{"formula": "Ga3P2As", "sg": "Imm2", "xc": "LDA", "calculated E_gap [eV]": 1.3}
{"formula": "WMoO6", "sg": "Pmm2", "case": "+1.5% biaxial strain in the (010) plane, other dimensions held", "xc": "PBE", "remark": "doubtful: the gap is so narrow that the bands may be inverted", "mh* (harmonic average over directions) [m₀]": 1.762}
{"formula": "W3CP2", "sg": "#155", "case": "lattice fixed to that of Ta3CP2", "xc": "PET-OMat-S (machine-learned potential)", "VRH shear modulus G [GPa]": 107.3, "isotropic Young's modulus in the Voigt–Reuss–Hill (VRH) scheme [GPa]": 266.6, "elastic modulus C11 [GPa]": 282.1, "elastic modulus C12 [GPa]": 97.99, "elastic modulus C13 [GPa]": 106.8, "elastic modulus C33 [GPa]": 376.4}
{"formula": "Hf2Pt2SSe7", "sg": "P3m1", "case": "+1.5% biaxial strain in the (0001) plane", "xc": "PBE+D3(BJ)", "lattice parameter a [angstrom]": 3.760, "c-axis lattice parameter [angstrom]": 22.11, "calculated density [g cm⁻³]": 8.170, "mean nearest-neighbour (NN) spacing [angstrom]": 2.581, "minimum first-shell distance around Se [angstrom]": 2.521, "longest center-to-vertex distance in the Se coordination polyhedron [angstrom]": 2.693}
{"formula": "YScGa6N8", "sg": "C2/m", "xc": "PET-OMat-S (machine-learned potential)", "volume per atom [A^3/atom]": 11}
{"formula": "Sb3Se2", "sg": "#113", "case": "lattice fixed to that of Au3Se2", "xc": "AM05", "density of states N(E) averaged over approximately EF ± 0.2 eV [states/eV per atom]": 0.335}
{"formula": "MnP-type FeAs", "sg": "Pnma", "measured": "volume = 13.82 Å³/atom (diffraction)", "xc": "PBEsol", "volume per atom [A^3/atom]": 13}
{"formula": "GeSi2O6", "sg": "C2", "case": "+2.4% uniaxial strain along [001], other dimensions held", "xc": "PBE", "effective mass of electrons [m₀]": 0.55}
{"formula": "NiPdPtFe", "sg": "#160", "case": "+2% (10-10) biaxial strain", "xc": "vdW-DF-cx", "density of states N(E) averaged over approximately EF ± 0.2 eV [states/eV per atom]": 0.999, "average Fermi velocity [10⁵ m/s]": 3.465, "spin polarisation of the electronic states near the Fermi level [%]": -49.85, "largest local spin magnetic moment μ_spin [μB]": 2.834}
{"formula": "PbSi2", "sg": "#8", "xc": "PBE", "density of states N(E) averaged over approximately EF ± 0.4 eV [states/eV per atom]": 0.234}
{"formula": "ordered Hf0.5Zr0.5GeO4", "sg": "#82", "xc": "PBE", "calculated Eg (direct) [eV]": 4.031}
{"formula": "Ga2InYO6", "sg": "#146", "xc": "PBE", "remark": "doubtful", "mh* (harmonic average over directions) [m₀]": 2.761}
{"formula": "ordered AlP0.375As0.625", "sg": "#3", "xc": "GFN1-xTB (tight binding)", "Debye temperature ΘD from the average sound velocity [K]": 374.2}
{"formula": "CoRu", "sg": "#65", "xc": "PET-OMat-S (machine-learned potential)", "remark": "without LO-TO splitting", "ω_max(Γ) [cm^-1]": 247}
{"formula": "AuLiO", "sg": "#70", "xc": "PBE", "longest center-to-vertex distance in the Au coordination polyhedron [angstrom]": 2.098}
{"formula": "Pd3Au", "sg": "#166", "xc": "PBE", "volume per atom [A^3/atom]": 16}
{"formula": "ordered InSe0.5S0.5", "sg": "#186", "case": "at 4 gigapascals", "xc": "PBEsol+D3", "volume per atom [A^3/atom]": 25}
{"formula": "Ca2AgGa", "sg": "Amm2", "xc": "PBE", "density of states N(E) averaged over approximately EF ± 0.2 eV [states/eV per atom]": 0.803, "average Fermi velocity [10⁵ m/s]": 4.231}
{"formula": "ordered Hf0.5Zr0.5O2", "sg": "#59", "xc": "PBEsol", "remark": "doubtful: it includes the strain energy of another functional's geometry", "formation energy from the elements [eV atom⁻¹]": -3.6}
{"formula": "Ba3Al2Pb2", "sg": "Immm", "xc": "PET-MAD-S 1.6 (machine-learned potential)", "lowest zone-center optical phonon frequency (negative if imaginary) [cm^-1]": 37.08}
{"formula": "BeTe", "sg": "#225", "xc": "PBE", "volume per atom [A^3/atom]": 19}
{"formula": "GeSiO4", "sg": "P21", "case": "-0.75% biaxial strain in the (001) plane", "xc": "PBEsol", "volume per atom [A^3/atom]": 14}
{"formula": "BiSeBr", "sg": "#62", "measured": "BiSeBr (Pnma): smallest direct gap = 1.54 eV (film, room-temperature photoluminescence peak)", "xc": "PBE0@PBE", "calculated Eg (direct) [eV]": 2.829}
{"formula": "CoCu", "sg": "P-6m2", "xc": "PBEsol", "density of states N(E) averaged over approximately EF ± 0.2 eV [states/eV per atom]": 1.035, "average Fermi velocity [10⁵ m/s]": 3.191, "spin polarisation of the electronic states near the Fermi level [%]": -68.21, "largest local spin magnetic moment μ_spin [μB]": 1.708}
{"formula": "ScNaSe2O6", "sg": "#62", "measured": "optical gap = 5.5 eV (298 K, UV-vis diffuse reflectance)", "xc": "mBJ", "calculated Eg (direct) [eV]": 5.036}
{"formula": "GeTiO4", "sg": "#113", "case": "lattice fixed to that of GeSiO4", "xc": "PBEsol", "mh* (harmonic average over directions) [m₀]": 1.457}
{"formula": "Mo2Nb2Hf2C5", "sg": "#8", "case": "-1.6% (001) biaxial strain", "xc": "PBEsol", "calculated E_gap [eV]": 0.0}
{"formula": "ordered Ga1.5Al0.5O3", "sg": "#8", "case": "uniaxial strain ε = -2% along [010]", "xc": "PBEsol", "volume per atom [A^3/atom]": 10}
{"formula": "BiAuNAs", "sg": "R3m", "case": "at 3 GPa", "xc": "PBEsol", "lattice parameter a [angstrom]": 3.808, "c-axis lattice parameter [angstrom]": 19.73, "calculated density [g cm⁻³]": 9.951, "mean nearest-neighbour (NN) spacing [angstrom]": 2.296, "Bi-site bond distance averaged over the first neighbor shell [angstrom]": 2.262}
{"formula": "Ta3ZrC4", "sg": "#47", "xc": "PBE", "remark": "doubtful: the k-mesh, or the interpolation on it, may be too coarse", "DOS(EF) [states/eV per atom]": 0.356}
{"formula": "Al5IrCo", "sg": "#8", "xc": "PBEsol", "volume per atom [A^3/atom]": 14}
{"formula": "Ga3AlP2As2", "sg": "Cm", "xc": "PBEsol", "volume per atom [A^3/atom]": 21}